DFT results

[r2SCAN+D3(BJ)] SnI2O6F2 [P2_1], neutral point defect V_F (site 2 of 2), 44-atom supercell: calculated largest energy gap near the Fermi level = 1.807 eV, calculated energy separation between the highest filled and lowest empty states = 0.619 eV; vs measured: undoped SnI2O6F2 (P21): band gap = 4.08 eV
[PBEsol] Ti6RhNi5 [C2/m]: closest atom–atom distance = 2.499 Å
[PBEsol] Ti6TaIn5 [Cmmm], Sn substituting for In (site 1 of 3), 6.67% Sn: mean density of states in a window of roughly ±0.4 eV centred on EF = 0.925 states/eV per atom
[r2SCAN+D3(BJ)] BaZnTiSe4 [P4/nbm]: conduction-band effective mass = 1.18 m_e
[PBEsol] TiS [P-6m2], point defect O_S, site fraction 1/18: mean density of states in a window of roughly ±0.4 eV centred on EF = 0.311 states/eV per atom
[PBEsol] HoCd2 [P6/mmm] (remark: doubtful): mean density of states in a window of roughly ±0.2 eV centred on EF = 2.494 states/eV per atom, average vF = 1.414 10⁵ m/s, spin polarisation of the electronic states near the Fermi level = -75.56 %
[PBEsol] Fe2Co3Ge [P-3m1], (10-10)-oriented surface, 10.3-Å-thick slab: mean NN distance = 2.340 Å, slab thickness between the outermost nuclei = 8.946 Å, closest atom–atom distance = 2.217 Å
[PBEsol] Rb2MgFeH6 [P-3m1], neutral point defect Fe_i, 60-atom supercell (remark: doubtful: the moment doesn't fit the electron count, so bands are partly filled on this k-mesh): total magnetic moment per cell = 3.142 Bohr magnetons, largest on-site spin moment = 2.133 Bohr magnetons
[r2SCAN+D3(BJ)] ZrNbTe4 [P-3m1], neutral point defect Te_Nb, 24-atom host supercell, chemical potentials taken from the elemental phases: energy of formation = 2.93 eV
[r2SCAN+rVV10] LiNbO3-type ZnTiO3, point defect In_Zn, site fraction 1/8: total magnetic moment per cell = 1 Bohr magnetons, largest on-site spin moment = 0.128 Bohr magnetons
[r2SCAN] MgPt5As [P4/mmm], point defect Li_Mg, site fraction 1/4: mean density of states in a window of roughly ±0.4 eV centred on EF = 0.458 states/eV per atom
[PBEsol] ordered Ta0.5Nb1.5C [Pmn2_1]: lowest zone-centre optic mode frequency (negative when imaginary) = 93.04 cm-1